Computed values

Compound & Symmetry & Functional & Average volume per atom [Å^3/atom] & experiment \\
\hline
rock-salt YS & Fm-3m & PBE & 21.1 & volume = 20.65 Å³/atom (diffraction) \\